DFT results

compound; symmetry; system; theory; remark; formation energy [eV/atom]; experiment
TiSn2SiO8; P3m1; -; MS2; doubtful: it includes the strain energy of another functional's geometry; -2.0; -
GaAl2PSbAs; P1; -; MACE-MPA-0+D3(BJ) (machine-learned potential); -; -0.3; -
ZrVAs2Cl2; Pm; two-dimensional structure, 1-layer-thick film; PBE+D3(BJ); -; -0.7; -
CsCl-type IrAl; -; -; DFT (LDA); doubtful: it includes the strain energy of another functional's geometry; -1.0; formation enthalpy -185 kJ/mol (give or take 0.018, by direct synthesis calorimetry)